We ran PET-OMat-S (machine-learned potential) on Bi3Zr4Y4Sb (Amm2, orthorhombic) and found that its bulk modulus is 75 GPa.

We ran PET-MAD-S 1.6 (machine-learned potential) on Ni2La2O5 (P42/m, tetragonal) and found that its bulk modulus is 134 GPa.

When Ru4Cs2As3P (Amm2, orthorhombic) is calculated with r2SCAN, the bulk modulus is 43 GPa.

We ran MACE-MPA-0+D3(BJ) (machine-learned potential) on Sr3SSe2 (Immm, orthorhombic) and found that its bulk modulus is 47 GPa.

When Nb2LiKO6 (R3, rhombohedral) is calculated with PBEsol, the bulk modulus is 52 GPa.

When In8P5As3 (Cm, monoclinic) is calculated with PBEsol, the bulk modulus is 63 GPa.

When GaZn3La4 (R-3m, rhombohedral) is calculated with PBEsol, the bulk modulus is 54 GPa.

When Cu4GaY3O8 (C2/m, monoclinic) is calculated with SevenNet-l3i5 (machine-learned potential), the bulk modulus is 114 GPa.

We ran PBEsol on RhLaBa2O6 (Fm-3m, cubic) and found that its bulk modulus is 136 GPa.

We ran PBEsol on Ga5FeRu4 (P4/mmm, tetragonal) and found that its bulk modulus is 201 GPa.

When Ti5Pd (Cmmm) is calculated with HISS, the bulk modulus is 141 GPa.

We ran MACE-MPA-0 (machine-learned potential) on MnFeCo3NiPd2 (C2/m) and found that its bulk modulus is 169 GPa.

We ran SevenNet-0 (machine-learned potential) on ZnCd4Se2S2Te (C2, monoclinic) and found that its bulk modulus is 46 GPa.

When Cu2Ni3Pd2 (Cm) is calculated with EAM (force field), the bulk modulus is 129 GPa.

When CuNiLa2Ge2 (P-6m2, hexagonal) is calculated with SevenNet-l3i5 (machine-learned potential), the bulk modulus is 80 GPa.

We ran SevenNet-l3i5 (machine-learned potential) on CuMgNaF6 (P312, trigonal) and found that its bulk modulus is 40 GPa.

We ran PET-OMAD-S (machine-learned potential) on Ga2AlB2As5 (R3m) and found that its bulk modulus is 84 GPa.

We ran MACE-MPA-0 (machine-learned potential) on AlIr2TiY (I-4m2, tetragonal) and found that its bulk modulus is 137 GPa.

We ran rev-vdW-DF2 on HfCl2Br2 (P2/c) and found that its bulk modulus is 13 GPa.

We ran r²SCAN+D3(BJ) on 1T-zirconium(IV) sulfide and found that its bulk modulus is 38 GPa. Measurements on it find a bulk modulus of 32.7 GPa (powder, synchrotron XRD without pressure medium).

When NbTaP2 (C2, monoclinic) is calculated with PBEsol, the bulk modulus is 211 GPa.

We ran PBEsol on CsLiCdTe2 (I-4m2) and found that its bulk modulus is 20 GPa.

We ran PET-MAD-S 1.6 (machine-learned potential) on Ti8ZnSb2 (C2/m) and found that its bulk modulus is 101 GPa.

When BaSrIr4CuSb3 (I212121) is calculated with PET-OMat-S (machine-learned potential), the bulk modulus is 108 GPa.